DFT results

With PET-MAD-S 1.6 (machine-learned potential), we obtain for LaHS₂ (space group P2₁/m) (remark: doubtful: the cell is unstable against strain in DFT) an incompressibility of 43 GPa.
Calculations on MgScNO (space group P4/mmm) with PET-OMAD-S (machine-learned potential) yield an incompressibility of 181 GPa.
With r2SCAN, we obtain for chalcopyrite CuInS₂ an incompressibility of 74 GPa. In experiments on it, the bulk modulus is 75 GPa.
Calculations on CuCNSe (space group P6₃mc) with PET-OMat-S (machine-learned potential) yield an incompressibility of 41 GPa.
With PET-MAD-S 1.6+D3(BJ) (machine-learned potential), we obtain for Ba₃RaF₈ (space group Pm3̄m) an incompressibility of 61 GPa.
Calculations on MgPt2In (space group P4/mmm) with PET-MAD-S 1.6 (machine-learned potential) yield an incompressibility of 138 GPa.
Calculations on Li2AlGaS3Se (space group P1) with PBEsol yield an incompressibility of 45 GPa.
Calculations on TaZnPtNi (space group I4̄m2) with PBEsol yield an incompressibility of 224 GPa.
With PBEsol, we obtain for Ag₂Cd₂In₂TeSe₅ (space group P1) an incompressibility of 51 GPa.
Calculations on Rb₂GaF₅ (space group P4/mmm) with PBEsol yield an incompressibility of 25 GPa.
With AM05, we obtain for La₃Ge (space group Pm3̄m) an incompressibility of 50 GPa.
With HISS, we obtain for BaIn₂Sb (space group P4mm) an incompressibility of 31 GPa.
With LDA, we obtain for Ge₂In₂STe₄ (space group P3̄m1) (remark: doubtful: the cell is unstable against strain in DFT) an incompressibility of 38 GPa.
Calculations on Ga₂AlPN₂ (space group P3m1) with PET-OMat-S (machine-learned potential) yield an incompressibility of 115 GPa.
Calculations on Mg₂ZnCu₂O₅ (space group Imm2) with MACE-MPA-0 (machine-learned potential) yield an incompressibility of 115 GPa.
Calculations on NaCdCl₃ (space group Pm3̄m) with PBEsol yield an incompressibility of 36 GPa.
With MACE-MPA-0 (machine-learned potential), we obtain for Ba₂PdCu (space group Amm2) an incompressibility of 20 GPa.
With PBEsol, we obtain for TaRhPt (space group P6₃/mmc) an incompressibility of 277 GPa.
With PBEsol, we obtain for VRh2Cu (space group Ama2) an incompressibility of 250 GPa.
Calculations on Ti₂ZnGe (space group I4/mmm) with MACE-MPA-0 (machine-learned potential) yield an incompressibility of 132 GPa.
With MACE-MPA-0 (machine-learned potential), we obtain for Y₂SeH₄ (space group R3̄m) an incompressibility of 75 GPa.
Calculations on W₂TaSi₂C₅ (space group P3m1) with SevenNet-l3i5 (machine-learned potential) yield an incompressibility of 251 GPa.
Calculations on InAl₃P₃Sb (space group P3m1) with SevenNet-0 (machine-learned potential) yield an incompressibility of 65 GPa.
Calculations on Gd₂ScInO (space group P4/mmm) with PBEsol (remark: not the ground state) yield an incompressibility of 89 GPa.
Calculations on MoRh₂Zn (space group P4/mmm) with HISS yield an incompressibility of 248 GPa.
Calculations on CoPt₃Si₈ (space group Pm3̄m) with HISS yield an incompressibility of 194 GPa.
With PET-OMat-S (machine-learned potential), we obtain for V3Mo3Sb2 (space group R32) an incompressibility of 193 GPa.
With PET-OMAD-S (machine-learned potential), we obtain for PbSiS₄ (space group I4̄) an incompressibility of 15 GPa.
With PET-MAD-S 1.6 (machine-learned potential), we obtain for FrCs₃I₄ (space group Cmmm) an incompressibility of 8 GPa.
Calculations on Cd₂ZnSeTe₂ (space group P3m1) with Stillinger-Weber (force field) yield an incompressibility of 50 GPa.
Calculations on Sr₂Na₂NiO₂Se₂ (space group I4/mmm) with PET-OMat-S (machine-learned potential) yield an incompressibility of 55 GPa.
With PBEsol, we obtain for MgLaPt2Zn2 (space group P-3m1) an incompressibility of 105 GPa.